Simulation summary

Crystal & Symmetry & Case & observed & Functional & Remark & Highest phonon wavenumber at q = 0 (without LO–TO splitting) [1/cm] \\
\hline
UPt$_{2}$Al$_{3}$ & P6/mmm, hexagonal & - & - & MACE-MPA-0 (machine-learned potential) & not the ground state; without LO-TO splitting & 353 \\
Hf$_{4}$Ga$_{3}$Al & Pmm2, orthorhombic & - & - & PBEsol & without LO-TO splitting & 375 \\
perovskite KZnF3 & Pm-3m & +1.2% biaxial strain in the (110) plane & unstrained KZnF3 (Pm-3m): highest zone-centre phonon = 408.1 cm⁻¹ (single crystal, infrared reflectivity at room temperature) & PBEsol & without LO-TO splitting & 421 \\
Cr3AlN2 & P63/mmc & - & - & PBEsol & without LO-TO splitting & 635 \\
Ni$_{3}$Co$_{4}$Ga & P4/mmm, tetragonal & - & - & MACE-MPA-0 (machine-learned potential) & without LO-TO splitting & 246 \\
Ag$_{2}$GeSSe$_{2}$ & Cmc2$_{1}$, orthorhombic & - & - & PET-OMAD-S (machine-learned potential) & without LO-TO splitting & 332 \\
KIrTe$_{2}$ & P$\bar{3}$m1, trigonal & - & - & GAM & without LO-TO splitting & 162 \\
ScPtNS & P4/mmm & - & - & PET-OMat-S (machine-learned potential) & without LO-TO splitting & 348 \\
IrCo$_{5}$Pt$_{2}$ & Amm2, orthorhombic & - & - & MACE-MPA-0 (machine-learned potential) & without LO-TO splitting & 224 \\
Sn6SSeTe4 & Cm & - & - & PET-MAD-S 1.6 (machine-learned potential) & without LO-TO splitting & 178 \\
Rh2CoAs & I4/mmm & - & - & SevenNet-l3i5 (machine-learned potential) & without LO-TO splitting & 194 \\
AlB2-type CrB$_{2}$ & - & - & - & r2SCAN & doubtful; without LO-TO splitting & 888 \\
HfMo$_{5}$ & Cmmm, orthorhombic & - & - & SevenNet-l3i5 (machine-learned potential) & without LO-TO splitting & 217 \\
Li$_{4}$FeAs$_{2}$ & Immm, orthorhombic & - & - & PBEsol & without LO-TO splitting & 367 \\
ReNiSn & F$\bar{4}$3m, cubic & - & - & PET-OMat-S (machine-learned potential) & without LO-TO splitting & 224 \\
CaMgSi$_{2}$P$_{4}$ & I$\bar{4}$, tetragonal & - & - & PET-MAD-S 1.6+D3(BJ) (machine-learned potential) & without LO-TO splitting & 514 \\
LaLuSi$_{2}$ & Amm2, orthorhombic & - & - & PBEsol & without LO-TO splitting & 347 \\
Hg$_{2}$PoTe & P4/mmm, tetragonal & under uniaxial strain of +3% in the [110] direction, other dimensions fixed & - & r2SCAN & without LO-TO splitting & 108 \\
AgSbS$_{16}$F$_{6}$ & C2/c, monoclinic & at 2 GPa & - & rVV10 & without LO-TO splitting & 593 \\
C$_{4}$H$_{6}$S & C2/c, monoclinic & - & - & r2SCAN+D3(BJ) & without LO-TO splitting & 3143 \\
LaMgBi$_{2}$ & I4/mmm, tetragonal & - & - & SevenNet-0 (machine-learned potential) & without LO-TO splitting & 181 \\
V$_{3}$In & Cmcm, orthorhombic & - & - & PBEsol & without LO-TO splitting & 301 \\
ZnSnBi$_{2}$ & Fm$\bar{3}$m, cubic & - & - & MACE-MPA-0 (machine-learned potential) & without LO-TO splitting & 76 \\
Nb2MoGe2 & P4/mbm & - & - & PBEsol & without LO-TO splitting & 303 \\
rocksalt ZrN & - & - & - & PBEsol & without LO-TO splitting & 500 \\
Nb$_{8}$Pd & Fmmm, orthorhombic & - & - & GFN1-xTB (tight binding) & without LO-TO splitting & 168 \\
Hf$_{8}$Co & I4/mmm, tetragonal & - & - & PET-OMat-S (machine-learned potential) & without LO-TO splitting & 145 \\
IrGe$_{2}$ & Fm$\bar{3}$m, cubic & - & - & BEEF-vdW & without LO-TO splitting & 169 \\
beta-Mn2V2O7 & C2/m & -1.6% biaxial strain in the (001) plane & - & PBEsol & doubtful: it relaxed to a cell whose proportions differ from the given one's by over 8%; without LO-TO splitting & 750 \\
MnCu$_{5}$ & Cmmm, orthorhombic & - & - & PET-OMat-S (machine-learned potential) & without LO-TO splitting & 247 \\
Sn2TeS6 & P-31m & - & - & MACE-MPA-0+D3(BJ) (machine-learned potential) & without LO-TO splitting & 328 \\
MgPd$_{5}$AlGa & I4mm, tetragonal & - & - & PET-OMat-S (machine-learned potential) & without LO-TO splitting & 287 \\